Computed values

Q: What does r2SCAN give for the Li1 O6 Sc1 Si2 (110) surface [#15]?
A: The ionization potential is 7.23 eV.

Task: estimate the r2SCAN result for ordered Mg0.5Zn0.5Se [#122].
Answer: density 4.20 g/cm³, energy above competing phases 14 meV/atom and cohesive energy 3.21 eV/atom

Experimentally, Cu2CdGeS4 (Pmn21) has a volume of 19.85 Å³/atom (diffraction).
Task: estimate the r2SCAN+rVV10 result for wurtzite-stannite Cu2CdGeS4.
Answer: volume 19.5 Å³ per atom

Task: estimate the r2SCANh result for Bi1 Ca8 O38 Ta11 [#3].
Answer: calculated band gap 3.59 eV

Q: What does r2SCAN give for L12 TiCo3 [#221]?
A: The elongation of the equilibrium shape is 1, the flatness of the equilibrium shape is 1, the share of the equilibrium shape on its main form of face is 35 %, the mean surface energy of the equilibrium shape is 2.521 J/m², the formation energy of a 5 nm particle is 0.064 eV per atom and the sphericity of the equilibrium shape is 0.97.

Task: estimate the r2SCAN result for Ag4 La1 Mg1 [#65].
Answer: bulk modulus 73 GPa

Q: What does r2SCAN give for the orthorhombic SrSnO3 (121) surface [#62]?
A: The surface energy is 1.40 J/m².

Q: What does r2SCAN give for Ba3 Fe1 O9 Ta2 [#164]?
A: The formation energy is -3.07 eV per atom.

Q: What does r2SCAN give for Cs2Cu2ThS4 [C2/m]?
A: The net magnetic moment is 0.00 μB per atom.

In experiments on NbSe2 (P63/mmc), the density is 6.3 g/cm³ (hexagonal, 298 K).
Task: estimate the r2SCAN+rVV10 result for 2H-NbSe2.
Answer: density 6.22 g/cm³, energy above competing phases -48 meV/atom, cohesive energy 5.07 eV/atom and states at Fermi level 0.33 per eV per atom

Task: estimate the HSE06 result for Cd1 Mg2 S5 Zn2 [#8].
Answer: calculated band gap 3.60 eV

Experimentally, Na2 O3 Si1 (Cmc21) has a formation enthalpy of -372.06 kcal/mol, or -2.689 eV/atom (298 K, crystalline, from the elements).
Task: estimate the r2SCAN+rVV10 result for Na2 O3 Si1 [#36].
Answer: formation energy -2.58 eV per atom

Q: What does r2SCAN give for ordered CaSe0.25S0.75 [#221]?
A: The calculated band gap is 2.72 eV.

Q: What does r2SCAN+rVV10 give for Ga3 K2 [#139]?
A: The net magnetic moment is 0.00 μB per atom.

Task: estimate the the study of adsorption in HSE06+D4 (starting from r2SCAN+rVV10's structures) result for the In2 Se3 Zr1 (10-1) surface [#11].
Answer: adsorption energy of S by HSE06+D4 -0.17 eV

Q: What does r2SCAN give for Ga3 La1 Pd2 [#191]?
A: The density is 8.47 g/cm³, the energy above competing phases is 20 meV/atom, the cohesive energy is 4.24 eV/atom and the states at Fermi level is 0.38 per eV per atom.